First-principles data

PBE run on betaII-Li3VO4, uniaxial [010] strain of +1.6% (remark: without LO-TO splitting) finished: maximum zone-center phonon frequency (no LO-TO splitting) = 817 cm-1 [experiment: unstrained Li3VO4 (Pmn21): highest zone-centre phonon = 884 cm⁻¹ (powder, infrared absorption)]
TPSS run on γ-CuTi-type ZrAg finished: DOS near EF (about ±0.2 eV) = 0.569 states/eV per atom, mean magnitude of the group velocity on the Fermi surface = 4.832 10⁵ m/s
GLLB-SC run on monoclinic tantalum niobium oxide (TaNbO5) [P2/m, monoclinic], +3.38% [010]/[100] shear strain (remark: doubtful: the cells may differ in a second way, such as a distortion that only some of them made, so their differences needn't come from the stated change) finished: calculated energy band gap = 4.24 eV
rigid-ion Morse (force field) run on orthorhombic titanium tin oxide (TiSnO4) [Cmmm, orthorhombic] (remark: without LO-TO splitting) finished: maximum zone-center phonon frequency (no LO-TO splitting) = 871 cm-1
PET-OMat-S (machine-learned potential) run on monoclinic lithium thallium bismuth selenide (LiTl2Bi3Se6) [C2/m, monoclinic], (010)-plane biaxial strain: +0.75% finished: mean atomic volume = 29.2 Å3/atom
PBEsol run on wurtzite AlSb, (10-10)-plane biaxial strain: -0.75% (remark: doubtful) finished: one-third of the trace of the high-frequency dielectric tensor = 11.64 [experiment: unstrained AlSb (F-43m): electronic permittivity = 10.24 (300 K)]
HSE06 run on trigonal barium zirconium hafnium oxide (Ba3ZrHf2O9) [P-3m1, trigonal] finished: calculated minimum direct band gap = 5.212 eV
PBEsol run on trigonal cobalt nickel silicide (Co2NiSi6) [P-3m1, trigonal], (0001)-plane biaxial strain: -0.5% finished: DOS near EF (about ±0.2 eV) = 0.230 states/eV per atom, average in-plane normal stress (+ tensile, − compressive) = -1.812 GPa